InGaO3 [R-3], +3.6% biaxial strain in the (0001) plane, other dimensions held / PBE / calculated band gap 0.84 eV; vs experiment: unstrained InGaO3 (β-Ga2O3 type, C2/m): band gap = 3.3 eV (approximate)
Ge2TaZr [Pmm2, No. 25], -2.4% uniaxial deformation along [010], cell otherwise fixed / PBEsol / density of states within about 0.2 eV of the Fermi level 0.534 states/eV per atom / energy relative to the unstrained cell 9.956 meV/atom / uniaxial stress, positive in tension -7.468 GPa
RhAgCu$_{4}$ [Cm, monoclinic] / PBE / density 9.601 g/cm³ / mean distance to the nearest neighbour 2.582 Å / lattice constant a 8.459 Å / lattice constant b 3.772 Å / lattice constant c 5.330 Å / β of the conventional cell 109.0 °
Mg$_{6}$SSe$_{4}$Te [P3m1, trigonal] / LDA / hole mass (harmonic mean over directions) 0.492 m_e
Sn$_{4}$S$_{5}$SeTe$_{2}$ [Cm, monoclinic] / PET-OMAD-S (machine-learned potential) / volume 25.5 Å³/atom
Cu3Au-type ScPt$_{3}$ / PET-OMat-S (machine-learned potential) / volume 16.0 Å³/atom; vs experiment: volume = 15.45 Å³/atom (diffraction)
magnesium sulfide (MgS) [F-43m, cubic] / HSE06@PBE / calculated band gap 4.46 eV
CaFe$_{2}$ZrO$_{6}$ [R32, rhombohedral], lattice fixed to that of CaAl$_{2}$ZrO$_{6}$ / PBEsol / mean distance to the nearest neighbour 1.933 Å / mean distance from the Fe site to its 6 nearest neighbours 1.895 Å
Ge$_{3}$Si$_{2}$C$_{3}$ [P3m1, trigonal] / PBEsol / lattice constant a 3.376 Å / lattice constant c 11.63 Å / density 4.486 g/cm³ / mean distance to the nearest neighbour 1.993 Å
LiBiCr$_{2}$O$_{6}$ [Cmm2, orthorhombic] / PBE+U / energy of formation -1.91 eV/atom
TiF$_{2}$Br$_{2}$ [Cmmm, orthorhombic], biaxially strained by +0.8% in the (010) plane / PBE+D3(BJ) / lowest optical phonon at the zone centre (negative if imaginary) 34.61 cm⁻¹
MnFePdNi [P3m1, trigonal] / MACE-MPA-0 (machine-learned potential) / lowest optical phonon at the zone centre (negative if imaginary) 78.50 cm⁻¹
HfNb$_{3}$Si$_{3}$Ge [Pm, monoclinic], [010] axis strained uniaxially by -0.5% / PBE / density of states within about 0.2 eV of the Fermi level 0.572 states/eV per atom / energy relative to the unstrained cell 0.188 meV/atom / uniaxial stress, positive in tension -0.748 GPa
SiSn [Fmmm, orthorhombic], biaxially strained by -1.2% in the (010) plane / GFN1-xTB (tight binding) (remark: doubtful: it relaxed to a cell whose proportions differ from the given one's by over 8%) / volume 27.5 Å³/atom
InBNAs [P-6m2, hexagonal] / PBE+D3(BJ) (remark: doubtful) / mean electronic relative permittivity 12.38 / long-wavelength refractive index (mean over directions) 3.518
W3MoS4Se4 [Pmm2], -2% biaxial strain in the (010) plane / optB88-vdW / calculated band gap 0.89 eV
GeGa2Te4 [I-4m2] / PBE / energy of formation -0.06 eV/atom
Al$_{2}$O$_{2}$Se [I4/mmm, tetragonal] / PBEsol / density of states within about 0.2 eV of the Fermi level 0.138 states/eV per atom
ScBiFe2O6 [R3] / PET-OMat-S (machine-learned potential) / bulk modulus 137 GPa
YAH (yttrium orthoaluminate) / PBE / calculated band gap 3.75 eV
Sc$_{2}$AsN [Cm, monoclinic] / PET-OMAD-S (machine-learned potential) / volume 18.9 Å³/atom
Sc$_{4}$Al$_{3}$N$_{7}$ [Immm, orthorhombic], biaxially strained by +1.2% in the (001) plane / PBEsol / mean electron mass 0.40 m_e
Ge2BC2 [I4/mmm] / r²SCAN+SOC / calculated band gap 0.00 eV
Fe5Co3Pd2 [P4/mmm] / r2SCAN / density of states within about 0.2 eV of the Fermi level 0.497 states/eV per atom / spin polarisation near the Fermi level -52.28 % / largest spin moment on one atom 3.239 μB